{"formula": "As4BeHgSn2", "sg": "I-4, #82", "xc": "DFT-PBEsol", "formation energy [eV per atom]": -0.06}
{"formula": "CaHgPH", "sg": "P63mc", "xc": "MS-B86bl", "electron effective mass [electron masses]": 0.13}
{"formula": "CGeSc6", "sg": "P2/m, #10", "xc": "OFR2", "remark": "doubtful: it includes the strain energy of another functional's geometry", "formation energy [eV per atom]": -0.26}
{"formula": "C8H6CrS4", "sg": "P-1, #2", "xc": "GW (G₀W₀@r2SCAN)", "calculated band gap [eV]": 3.14}
{"formula": "FeKSe2", "sg": "C2/c, #15", "xc": "SCAN", "electron effective mass [electron masses]": 2.62}
{"formula": "Ag5Al4", "sg": "P-1", "case": "-0.75% uniaxial strain along [001]", "xc": "DFT-r2SCAN", "longest distance from Ag to its first shell of neighbours [Å]": 2.991, "mean transverse strain [%]": 0.253}
{"formula": "C8Si5Ta3", "sg": "P3m1, #156", "xc": "SevenNet-l3i5 (machine-learned potential)", "lowest optical phonon at the zone centre (negative if imaginary) [cm⁻¹]": 39.83}
{"formula": "Ru4PtGa5", "sg": "P4/mmm", "xc": "r2SCAN+SOC", "formation energy [eV per atom]": -0.39}
{"formula": "Cl6CsTa", "sg": "C2/m, #12", "xc": "DFT-PBEsol", "static dielectric constant": 7.0}
{"formula": "Hf3MnPd12", "sg": "P4/mmm", "case": "+4.5% shear strain between [001] and [110]", "xc": "HISS", "calculated band gap [eV]": 0.00}
{"formula": "FeInY", "sg": "C2/m, #12", "case": "pressurized to 2 GPa", "xc": "DFT-r2SCAN", "calculated band gap [eV]": 0.00}
{"formula": "O5Ta2", "sg": "C2/m, #12", "case": "pressurized to 6 GPa", "observed": "O5Ta2 (Pmmm) at ambient pressure: volume 12.73 Å³/atom (diffraction)", "xc": "DFT-r2SCAN", "volume [Å³ per atom]": 13.1}
{"formula": "CoNiRu2Si4Sr4", "sg": "Fmm2, #42", "xc": "DFT-r2SCAN", "lattice constant a [Å]": 8.071, "lattice constant b [Å]": 8.074, "lattice constant c [Å]": 17.79, "density [g/cm³]": 4.485, "mean distance to the nearest neighbour [Å]": 2.604}
{"formula": "Hf2O6PbSr", "sg": "Imm2, #44", "xc": "DFT-r2SCAN", "lattice constant a [Å]": 5.791, "lattice constant b [Å]": 8.128, "lattice constant c [Å]": 5.821, "density [g/cm³]": 9.063, "mean distance to the nearest neighbour [Å]": 2.169}
{"formula": "Cd2Zn2Se3Te", "sg": "C2", "case": "+0.5% biaxial strain in the (001) plane", "xc": "Stillinger-Weber (force field)", "volume [Å³ per atom]": 26.7}
{"formula": "W3Pt", "sg": "Pm-3n", "xc": "DFT-HSE06", "bulk modulus [GPa]": 326}
{"formula": "HLi3Se", "sg": "Pm-3m, #221", "xc": "DFT-HSE06", "volume [Å³ per atom]": 12.0}
{"formula": "C4H11NO2S", "sg": "Pmn21", "case": "+1.12% shear strain between [100] and [001]", "xc": "GW (G₀W₀@HSE06)", "calculated band gap [eV]": 9.37}
{"formula": "Nb7Si", "sg": "I4/mmm", "xc": "DFT-PBEsol", "reflectance at 589 nm [%]": 62.00, "refractive index at 589 nm": 2.699, "extinction coefficient at 589 nm": 3.838, "refractive index at 193 nm": 1.028, "extinction coefficient at 193 nm": 2.754}
{"formula": "S2TlYb", "sg": "P6_3/mmc, #194", "case": "lattice parameters set to CsYbS2 values", "xc": "DFT-PBEsol", "remark": "doubtful: two programs disagree under PBEsol; 4f levels left out", "calculated band gap [eV]": 1.14}
{"formula": "AgCu2Pt", "sg": "P2/c, #13", "case": "biaxially strained by +1% in the (001) plane", "xc": "DFT-PBEsol", "density of states within about 0.2 eV of the Fermi level [states/eV per atom]": 0.381, "energy relative to the unstrained cell [meV/atom]": 2.341, "mean in-plane stress, positive in tension [GPa]": 2.817}
{"formula": "C6H12N2O4Sn", "sg": "C2/c, #15", "xc": "rVV10", "lowest optical phonon at the zone centre (negative if imaginary) [cm⁻¹]": 30.77}
{"formula": "Ca3GeO", "sg": "Imma, #74", "case": "+2% strain applied along the [100] axis", "observed": "unstrained Ca3GeO (Imma): band gap 0.8 eV (powder, diffuse reflectance)", "xc": "vdW-DF-cx", "remark": "doubtful: the gap is so narrow that the bands may be crossed or inverted", "calculated band gap [eV]": 0.05}
{"formula": "Pt6TiY", "sg": "P4/mmm, #123", "xc": "HSE03", "density of states within about 0.2 eV of the Fermi level [states/eV per atom]": 0.364}